{"compound": "rhombohedral CuN28Ti32", "space_group": "R32, #155", "method": "r2SCAN meta-GGA", "average volume per atom [Å³ per atom]": 10.1}
{"compound": "monoclinic Ru7Sb8Sr4", "space_group": "C2/m, #12", "method": "SCAN", "average volume per atom [Å³ per atom]": 23.0}
{"compound": "rhombohedral N2ThZr", "space_group": "R-3m, #166", "method": "r2SCAN meta-GGA", "average volume per atom [Å³ per atom]": 14.3}
{"compound": "lautite (AsCuS)", "method": "HSE06 hybrid DFT", "average volume per atom [Å³ per atom]": 19.6, "experiment": "volume = 19.37 Å³/atom (diffraction)"}